MoW2Ta2S10, free-standing 2D crystal
functional: GGA-PBEsol
DOS near EF (about ±0.2 eV): 0.352 states/eV per atom

IrRu3 (Pmm2)
functional: DFT-LDA
DOS near EF (about ±0.2 eV): 0.796 states/eV per atom

FeCoMnNi (Pmmm), on the lattice of FeCoPdNi
functional: WC
DOS near EF (about ±0.2 eV): 1.743 states/eV per atom
spin polarisation near the Fermi level: 3.11 %
maximum spin magnetic moment on a single atom: 2.499 Bohr magnetons

Ni2PClBr2, sheet, +1.5% uniaxial strain in its plane, at right angles to a shortest lattice vector
functional: RPBE
DOS near EF (about ±0.2 eV): 0.415 states/eV per atom
spin polarisation near the Fermi level: 8.90 %
maximum spin magnetic moment on a single atom: 0.867 Bohr magnetons
uniaxial stress (tension positive): 0.622 N/m

ZrPtSe4 (P-3m1), +1.6% biaxial strain in the (0001) plane, other dimensions held
functional: GFN1-xTB (tight binding)
remark: doubtful: it relaxed to a cell whose proportions differ from the given one's by over 8%
DOS near EF (about ±0.2 eV): 0.380 states/eV per atom
total energy per atom referenced to zero strain: 5.126 meV/atom
avg. in-plane stress (+ = tension): 2.329 GPa

SrRuO3 (Cmcm)
functional: GGA-PBE
DOS near EF (about ±0.2 eV): 0.618 states/eV per atom

corundum vanadium(III) oxide
functional: RPBE
remark: doubtful
DOS near EF (about ±0.2 eV): 0.261 states/eV per atom
spin polarisation near the Fermi level: 34.37 %

BiInS2 (P-6m2), 3 GPa
functional: AM05
remark: doubtful
DOS near EF (about ±0.2 eV): 0.258 states/eV per atom

NiCo5Ta2Ti2 (P4mm), ε_[001] = +2%, uniaxial
functional: GGA-PBEsol
DOS near EF (about ±0.2 eV): 1.157 states/eV per atom
spin polarisation near the Fermi level: -4.12 %
maximum spin magnetic moment on a single atom: 1.035 Bohr magnetons
total energy per atom referenced to zero strain: 2.890 meV/atom
uniaxial stress σ (positive in tension): 3.254 GPa

Cd2Sc (Fd-3m), at the lattice parameters of ScAl2
functional: GGA-PBE
DOS near EF (about ±0.2 eV): 1.091 states/eV per atom

SbRuFe2O6 (R3)
functional: r2SCAN meta-GGA
remark: doubtful
DOS near EF (about ±0.2 eV): 0.372 states/eV per atom
spin polarisation near the Fermi level: -84.44 %
maximum spin magnetic moment on a single atom: 3.708 Bohr magnetons

Pb2TaSnO6 (P4/mmm)
functional: DFT-LDA
DOS near EF (about ±0.2 eV): 0.295 states/eV per atom

B1 iron(II) oxide, (111) plane strained biaxially by +0.8%
functional: DFT-LDA
DOS near EF (about ±0.2 eV): 0.580 states/eV per atom
average electron speed at the Fermi level: 3.308 10⁵ m/s
spin polarisation near the Fermi level: -98.11 %
maximum spin magnetic moment on a single atom: 3.678 Bohr magnetons
total energy per atom referenced to zero strain: 0.703 meV/atom
avg. in-plane stress (+ = tension): 1.470 GPa
experiment: FeO (Fm-3m): ordered moment 4.03 μB (for Fe, for the composition Fe₀.₉₉O, at 8 K, by neutron diffraction, on a powder)

Cu2Pt (P-3m1), at the lattice parameters of AuCu2
functional: GGA-PBE
DOS near EF (about ±0.2 eV): 0.396 states/eV per atom
average electron speed at the Fermi level: 7.635 10⁵ m/s

ordered Sn0.25Si0.25Ge0.5 (R3m), ε_[0001] = -1.2%, uniaxial
functional: r2SCAN meta-GGA
DOS near EF (about ±0.2 eV): 0.028 states/eV per atom

NiPdSi2 (P21), ε_[001] = -1.5%, uniaxial
functional: GGA-PBEsol
DOS near EF (about ±0.2 eV): 0.314 states/eV per atom
total energy per atom referenced to zero strain: 0.679 meV/atom